First-principles data

- trigonal PbCdSnS3 [P3m1], -1.5% biaxial strain in the (0001) plane: DFT-r2SCAN (remark: without LO-TO splitting) top zone-centre optical mode 255 cm⁻¹
- trigonal BeZn3Se4 [P3m1]: DFT-PBEsol (remark: without LO-TO splitting) top zone-centre optical mode 512 cm⁻¹
- tetragonal Ir2InCd [P4/mmm]: DFT-HSE06 (remark: without LO-TO splitting) top zone-centre optical mode 200 cm⁻¹
- trigonal AsSeCl [P3m1], +1.5% biaxial strain in the (0001) plane: vdW-DF-C09 (remark: without LO-TO splitting) top zone-centre optical mode 274 cm⁻¹
- monoclinic ordered MoSi0.5Ge0.5 [P2/m]: DFT-PBEsol (remark: without LO-TO splitting) top zone-centre optical mode 377 cm⁻¹
- YPd2Al [P63/mmc], +2.25% shear strain between [11-20] and [1-100]: DFT-PBEsol (remark: without LO-TO splitting) top zone-centre optical mode 302 cm⁻¹
- orthorhombic ordered Ba0.25Sr0.75O [Cmmm]: DFT-PBEsol (remark: without LO-TO splitting) top zone-centre optical mode 436 cm⁻¹
- tetragonal PdCuGa2 [P4/mmm]: DFT-r2SCAN (remark: without LO-TO splitting) top zone-centre optical mode 200 cm⁻¹
- Sc2Ru3Al [Cmmm]: PET-MAD-S 1.6 (machine-learned potential) (remark: without LO-TO splitting) top zone-centre optical mode 310 cm⁻¹
- rock-salt InSe [Fm-3m], +0.75% biaxial strain in the (001) plane: PBEsol+SOC (remark: doubtful: the k-mesh, or the interpolation on it, may be too coarse; without LO-TO splitting) top zone-centre optical mode 109 cm⁻¹; vs observed: unstrained InSe (gamma (layered), R3m): highest zone-centre phonon = 227 cm⁻¹ (Raman)
- SrIr2In2 [I4/mmm]: BEEF-vdW (remark: without LO-TO splitting) top zone-centre optical mode 190 cm⁻¹
- monoclinic YPb2SbO6 [C2/m]: DFT-r2SCAN (remark: without LO-TO splitting) top zone-centre optical mode 737 cm⁻¹
- rhombohedral ordered K0.5Li0.5NbO3 [R3m]: r2SCAN+D3(BJ)-ATM (remark: without LO-TO splitting) top zone-centre optical mode 934 cm⁻¹
- tetragonal LiAuMoO4 [I-4]: DFT (LDA) (remark: doubtful: it relaxed to a cell whose proportions differ from the given one's by over 8%; without LO-TO splitting) top zone-centre optical mode 858 cm⁻¹
- rhombohedral Hf3Al2B4 [R32], -1.6% uniaxial strain along [1-100]: DFT-r2SCAN (remark: without LO-TO splitting) top zone-centre optical mode 773 cm⁻¹
- tetragonal MgLaRhSi2 [I-4m2]: DFT-PBEsol (remark: without LO-TO splitting) top zone-centre optical mode 377 cm⁻¹
- monoclinic Rb2KTlCl4 [P2/m]: DFT-r2SCAN (remark: without LO-TO splitting) top zone-centre optical mode 153 cm⁻¹
- monoclinic KAgAlF6 [C2]: SevenNet-l3i5 (machine-learned potential) (remark: doubtful; without LO-TO splitting) top zone-centre optical mode 514 cm⁻¹
- Sr2IrRuFe2Pb4 [C222]: DFT-r2SCAN (remark: doubtful; without LO-TO splitting) top zone-centre optical mode 194 cm⁻¹
- monoclinic Cu2CdSnSSe3 [Cm]: MACE-MPA-0 (machine-learned potential) (remark: without LO-TO splitting) top zone-centre optical mode 283 cm⁻¹
- rhombohedral CsTl2BiF6 [R3]: PET-MAD-S 1.6 (machine-learned potential) (remark: without LO-TO splitting) top zone-centre optical mode 444 cm⁻¹
- tetragonal Bi2O2Se [I4/mmm], +1.2% shear strain between [100] and [001]: DFT-r2SCAN (remark: without LO-TO splitting) top zone-centre optical mode 435 cm⁻¹
- monoclinic Ca2N2F [C2/c]: PET-OMat-S (machine-learned potential) (remark: without LO-TO splitting) top zone-centre optical mode 1214 cm⁻¹
- monoclinic ordered MgLaLiSi1.5Ge0.5 [C2]: DFT-PBEsol (remark: without LO-TO splitting) top zone-centre optical mode 403 cm⁻¹
- tetragonal ordered HgSn0.5Si0.5Sb2 [I-4]: DFT (LDA) (remark: without LO-TO splitting) top zone-centre optical mode 318 cm⁻¹
- hexagonal Y2AgAuTe [P-6m2]: DFT-PBEsol (remark: without LO-TO splitting) top zone-centre optical mode 199 cm⁻¹
- trigonal SrAl2H2 [P-3m1]: PET-OMAD-S (machine-learned potential) (remark: without LO-TO splitting) top zone-centre optical mode 1278 cm⁻¹
- trigonal SrSnV2O8 [P-3m1], -3% biaxial strain in the (11-20) plane: DFT-PBEsol (remark: without LO-TO splitting) top zone-centre optical mode 976 cm⁻¹
- orthorhombic CsH2SI [Pmma], on the lattice of RbH2SI: DFT-r2SCAN (remark: without LO-TO splitting) top zone-centre optical mode 2503 cm⁻¹
- tetragonal ordered Cs0.5K0.5InPb [P4mm]: SevenNet-0 (machine-learned potential) (remark: without LO-TO splitting) top zone-centre optical mode 96 cm⁻¹
- cubic Mg2Si, -1.5% biaxial strain in the (110) plane: PET-OMAD-S (machine-learned potential) (remark: without LO-TO splitting) top zone-centre optical mode 302 cm⁻¹; vs observed: unstrained Mg2Si (Fm-3m): highest zone-centre phonon = 266.9 cm⁻¹ (300 K, infrared-active TO mode)
- kesterite Cu2ZnSnSe4 [I-4], +1.5% shear strain between [110] and [001]: DFT-r2SCAN (remark: without LO-TO splitting) top zone-centre optical mode 226 cm⁻¹; vs observed: unstrained Cu2ZnSnSe4 (I-4): highest zone-centre phonon = 236 cm⁻¹ (powder, Raman)